Zn2HgMgS4 (I-4, No. 82) | r2SCAN | theoretical density: 4.61 g/cc | E_hull (compound itself excluded from the hull): 24 meV atom⁻¹ | atomisation energy per atom: 3.06 eV atom⁻¹
alpha-zinc phosphate | r2SCAN | atomic volume: 12.9 Å³/atom; vs observed: volume 12.80 Å³/atom (diffraction)
beta-vanadyl phosphate | r2SCAN | magnetic moment per atom: 0.00 Bohr magnetons per atom
AgSr2F7 (P2_1, No. 4) | r2SCAN | atomic volume: 14.4 Å³/atom
InCuBi2O6 (C2/m, No. 12) | r2SCAN+rVV10 | formation enthalpy: -1.18 eV atom⁻¹
FeMn2LaSr2O9 (P-3c1, No. 165) | r2SCAN+U | largest local moment: 3.88 μB | saturation magnetization: 0.00 T | energy advantage of parallel spin alignment over the best alternative arrangement: -6 meV per magnetic atom
AlSbO3S (C2, No. 5) | r2SCAN+rVV10 | atomic volume: 17.7 Å³/atom
VInO3 (Pcca, No. 54) | r2SCAN+U (remark: the magnetic order is undecided) | largest local moment: 1.58 μB | saturation magnetization: 0.40 T | energy advantage of parallel spin alignment over the best alternative arrangement: 0.0 meV per magnetic atom
RhSc3FeCu3O9 (P3m1, No. 156) | r2SCAN+U | formation enthalpy: -2.27 eV atom⁻¹
IrSn2O6 (P2_1/c, No. 14) | r2SCAN+rVV10 | magnetic moment per atom: 0.00 Bohr magnetons per atom
Y3Se2S (Immm, No. 71) | r2SCAN | atomic volume: 23.0 Å³/atom
Ni3BeP2 (Pmc21) | a learned potential, on a structure that the potential relaxed and DFT didn't | MLIP-relaxed volume (no DFT relaxation): 10.86 Å³/atom | MLFF formation energy E_form of the MLFF-optimised structure without DFT re-optimisation: -0.354 eV atom⁻¹ | energy relative to competing phases from a machine-learning potential, on a geometry optimized with the potential but not with DFT: 141 meV atom⁻¹
Hf7Si (P2_1/m, No. 11) | r2SCAN | formation enthalpy: -0.22 eV atom⁻¹
V3Ti2P5 (P6_3/mmc, No. 194) | r2SCAN+rVV10 | atomic volume: 14.8 Å³/atom
Li2Mn2S3O12(100) surface (Pbcn, No. 60) | r2SCAN+U | ionization potential: 6.47 eV
HoCCl6 (C2/m, No. 12) | r2SCAN+rVV10 | theoretical density: 2.96 g/cc | E_hull (compound itself excluded from the hull): 20 meV atom⁻¹
ZnCr2Ge (P2_13, No. 198), spin polarization neglected | r2SCAN | theoretical density: 7.87 g/cc | atomisation energy per atom: 2.69 eV atom⁻¹ | total DOS at the Fermi energy: 0.496 per eV per atom
cuprostibite (dicopper antimonide), spin polarization neglected | r2SCAN+rVV10 | atomic volume: 15.9 Å³/atom; vs observed: Cu2Sb (P4/nmm): volume 16.28 Å³/atom (diffraction)
Y2TiN2 (P4/nmm) | r2SCAN | magnetic moment per atom: 0.00 Bohr magnetons per atom
Cu2AgSbO4 (Pm, No. 6) | r2SCAN+rVV10 | formation enthalpy: -0.90 eV atom⁻¹
SnCa2S4 (Cmmm, No. 65) | TASK | theoretical offset of the lowest direct gap above the band gap from the TASK meta-GGA: 0.02 eV
Y2CuHfO6 (C2/m) | r2SCAN | atomic volume: 13.0 Å³/atom
2H-copper scandium oxide, spin polarization neglected | r2SCAN | atomic volume: 12.7 Å³/atom; vs observed: CuScO2 (P63/mmc): volume 12.77 Å³/atom (50 K, diffraction)
TlN3O9 (R-3c, No. 167), start: r²SCAN | derived from DFT (r2SCAN) | band gap of the r2SCAN starting point for G0W0: 1.80 eV
GeReS3 (P2_1/c, No. 14) | r2SCAN | magnetic moment per atom: 0.00 Bohr magnetons per atom
OsFeO4 (C2/m, No. 12) | r2SCAN+U | shear modulus: 91 GPa | Young's modulus of elasticity: 238 GPa
Mn3Sb2 (P42/mcm) | r2SCAN | theoretical bandgap: 0.79 eV
AlRu3Cr2 (P-3m1, No. 164) | r2SCAN | shear modulus: 111 GPa | Young's modulus of elasticity: 286 GPa
TiPb3O5 (P2_1, No. 4) | HSE06 | theoretical bandgap: 3.51 eV
Na3FeAs2 (Ibam) | r2SCAN | formation enthalpy: -0.47 eV atom⁻¹
La2CuTiO6 (C2/c) | HSE06 | theoretical minimum direct band gap: 3.24 eV | theoretical density: 6.31 g/cc | E_hull (compound itself excluded from the hull): 75 meV atom⁻¹
Cu2ZnMnIn2O6 (Pm), start: HSE06 | spin-polarised G0W0 from HSE06 | separation between the conduction band edge and the lowest unoccupied d level in G₀W₀ starting from HSE06: 4.22 eV